DFT results

| Crystal | Space group | Case | Functional | Remark | Result | measured |
|---|---|---|---|---|---|---|
| cubic ordered Si₀.₅Sn₀.₅ | #216 | - | GFN1-xTB (tight binding) | - | atomic volume 27.4 Å³/atom | - |
| monoclinic ordered Ga₀.₇₅In₀.₂₅Bi | #8 | - | r²SCAN+D3(BJ) | doubtful: it includes the strain energy of another functional's geometry | formation energy 0.03 eV atom⁻¹ | - |
| Sb₂SeTe₂ | - | 2D sheet, in-plane strain: +1.2%, biaxial | PET-OMat-S (machine-learned potential) | - | lowest zone-center optical phonon frequency (negative if imaginary) 46.54 cm-1 | - |
| orthorhombic ScCrSi | #38 | - | GGA-PBE | - | atomic volume 16.3 Å³/atom | - |
| CoNiAl2 | Cmmm | -0.5% biaxial strain in the (001) plane | PET-OMat-S (machine-learned potential) | - | energy relative to the unstrained structure 0.292 meV atom⁻¹; average in-plane stress (tensile positive) -0.775 GPa | - |
| α-argentic fluoride | - | - | r²SCAN+D3(BJ) | - | lattice parameter along the a axis 5.206 Å; lattice parameter b 5.645 Å; density ρ 5.926 g/cm^3; ⟨dNN⟩ 2.085 Å; minimum first-shell distance around Ag 2.085 Å; d_max from Ag to its first coordination shell 2.092 Å | a = 5.568, b = 5.831, c = 5.101 Å (orthorhombic Pbca, single crystal, single-crystal X-ray diffraction, on the paper's own axes), density 5.942 g/cm³ (293 K) |
| Hf2TiCN2 | P-3m1 | - | SevenNet-0 (machine-learned potential) | - | B0 306 GPa | - |
| tetragonal Al₂Rh | #123 | - | GGA-PBE | - | formation energy -0.69 eV atom⁻¹ | - |
| ZrPtS4 | P2/m | - | PET-MAD-S 1.6+D3(BJ) (machine-learned potential) | - | lowest zone-center optical phonon frequency (negative if imaginary) -32.98 cm-1 | - |
| tetragonal NaAlSi | #129 | +0.5% equibiaxial strain in (110) | PET-OMat-S (machine-learned potential) | - | atomic volume 21.1 Å³/atom | unstrained NaAlSi (P4/nmm): volume 21.03 Å³/atom (diffraction) |
| trigonal MnAs₂O₆ | #162 | - | GGA-PBE | - | B0 135 GPa | - |
| monoclinic BaAu₂PbO₄ | #12 | -1.5% equibiaxial strain in (001) | MACE-MPA-0 (machine-learned potential) | - | atomic volume 19.8 Å³/atom | - |
| rhombohedral InVC₂ | #160 | - | GGA-PBE | - | formation energy 0.61 eV atom⁻¹ | - |
| tetragonal KFe₂As₂ | #139 | - | DFT-LDA | - | density of states N(E) averaged over approximately EF ± 0.2 eV 0.891 states/eV per atom; spin polarization near the Fermi level -64.15 %; largest atomic spin magnetic moment 1.051 μ_B | - |
| trigonal AlScO₃ | #156 | - | DFT-LDA | doubtful: it includes the strain energy of another functional's geometry | formation energy -3.46 eV atom⁻¹ | - |
| Rb4WS4 | P-43m | - | GGA-PBEsol | - | density of states N(E) averaged over approximately EF ± 0.2 eV 1.077 states/eV per atom | - |